MACE-MPA-0 (machine-learned potential) gives GeSiO4 in Cc, monoclinic a ΔEf of -2.38 eV atom⁻¹.
DFT-HSE06 predicts that Cs2SnBrI3 in I4mm, tetragonal has a ΔEf of -1.33 eV atom⁻¹.
SOGGA predicts that Ni4Cu5Al3 in P3m1, trigonal (remark: doubtful: it includes the strain energy of another functional's geometry) has a ΔEf of -0.29 eV atom⁻¹.
DFT-HSE06 predicts that SrPd3Au2 in P6/mmm, hexagonal (remark: doubtful: it includes the strain energy of another functional's geometry) has a ΔEf of -0.55 eV atom⁻¹.
r2SCAN+SOC gives Pt5Cu in P-62m, hexagonal (remark: doubtful: it includes the strain energy of another functional's geometry) a ΔEf of 0.01 eV atom⁻¹.
SCAN predicts that Mg2LaInSi in I4mm, tetragonal (remark: doubtful: it includes the strain energy of another functional's geometry) has a ΔEf of -0.48 eV atom⁻¹.
PET-OMat-S (machine-learned potential) gives Co2Ni9As in P4/mmm, tetragonal a ΔEf of -0.03 eV atom⁻¹.
DFT-PBEsol gives BaHfPb2O6 in P4mm, tetragonal a ΔEf of -2.14 eV atom⁻¹.
DFT-r2SCAN gives GdCoPbSi2 in Aem2, orthorhombic (remark: doubtful: it includes the strain energy of another functional's geometry) a ΔEf of -0.30 eV atom⁻¹.
DFT-PBEsol predicts that Hg4MgSe2Te3 in R3m, rhombohedral has a ΔEf of -0.33 eV atom⁻¹.
OFR2 gives AsSe2 in R-3m, rhombohedral (remark: doubtful: it includes the strain energy of another functional's geometry) a ΔEf of -0.02 eV atom⁻¹.
DFT (LDA) gives ThBi in Imma, orthorhombic (remark: doubtful: it includes the strain energy of another functional's geometry) a ΔEf of -0.38 eV atom⁻¹.
RPA@r2SCAN predicts that Zr2Nb2CN in P3m1, trigonal has a ΔEf of -0.83 eV atom⁻¹.
MACE-MPA-0 (machine-learned potential) predicts that BaCaPH in P63mc, hexagonal has a ΔEf of -0.93 eV atom⁻¹.
optPBE-vdW predicts that Sc7Pd2Te2 in Imm2, orthorhombic (remark: doubtful: it includes the strain energy of another functional's geometry) has a ΔEf of -0.77 eV atom⁻¹.
RPA@r2SCAN gives Ti4MnCu in P4/mmm, tetragonal (remark: doubtful: it includes the strain energy of another functional's geometry) a ΔEf of -0.07 eV atom⁻¹.
DFT-r2SCAN gives RbKLiAs in P21/m, monoclinic a ΔEf of -0.58 eV atom⁻¹.
DFT-r2SCAN predicts that LiNbSe3 in R-3, rhombohedral has a ΔEf of -0.99 eV atom⁻¹.
vdW-DF-cx predicts that Rh2Ni3 in I4/mmm, tetragonal (remark: doubtful: it includes the strain energy of another functional's geometry) has a ΔEf of 0.08 eV atom⁻¹.
SCAN+rVV10 predicts that ScNbO4 in C2/c, monoclinic has a ΔEf of -3.46 eV atom⁻¹.
DFT-r2SCAN predicts that HfZr5O6 in P-62m, hexagonal has a ΔEf of -2.90 eV atom⁻¹.
DFT-r2SCAN gives YSn3 in I4/mmm, tetragonal a ΔEf of -0.40 eV atom⁻¹. As measured, YSn3 (Pm-3m) has a formation enthalpy of -209.2 kJ/mol (calorimetry).
DFT-r2SCAN gives Ca2TiS2Se2 in I4/mmm, tetragonal a ΔEf of -1.80 eV atom⁻¹.
DFT-PBEsol predicts that HfTi3S8 in C2/m, monoclinic has a ΔEf of -1.30 eV atom⁻¹.